HfSi<sub>2</sub>C<sub>3</sub> (Pmm2, no. 25); MS-B86bl; cell volume per atom 12.2 Å³/atom
NiPtCaSi<sub>2</sub> (I-4m2, no. 119); HSE06; cell volume per atom 16.2 Å³/atom
PbSnSeTe (P6<sub>3</sub>mc, no. 186); LDA; cell volume per atom 34.9 Å³/atom
Mo<sub>4</sub>W<sub>2</sub>TaHf (P4/mmm, no. 123); PBEsol; cell volume per atom 16.1 Å³/atom
AlLiS<sub>2</sub> (P-4m2, no. 115); PET-OMAD-S (machine-learned potential); cell volume per atom 19.3 Å³/atom
Sn3Ge2S10 (P-3m1); rVV10; cell volume per atom 22.3 Å³/atom
Rh4Co (C2/m); PET-OMat-S (machine-learned potential); cell volume per atom 13.5 Å³/atom
Sn<sub>2</sub>Au (R-3m, no. 166); HISS (remark: doubtful); cell volume per atom 25.0 Å³/atom; vs measured: Sn2Au (Pbca): volume 23.72 Å³/atom (diffraction)
ScAg<sub>2</sub>BO<sub>4</sub> (I-4, no. 82); r²SCAN; cell volume per atom 12.1 Å³/atom
W<sub>3</sub>Ta<sub>2</sub>N<sub>5</sub> (P-6m2, no. 187); r²SCAN; cell volume per atom 10.4 Å³/atom
ZnCd<sub>2</sub>Te<sub>3</sub> (Imm2, no. 44); r²SCAN; cell volume per atom 32.9 Å³/atom
ordered MgS<sub>0.25</sub>Se<sub>0.75</sub> (Pm-3m, no. 221), under uniaxial strain of +1.6% in the [110] direction; r²SCAN; cell volume per atom 19.9 Å³/atom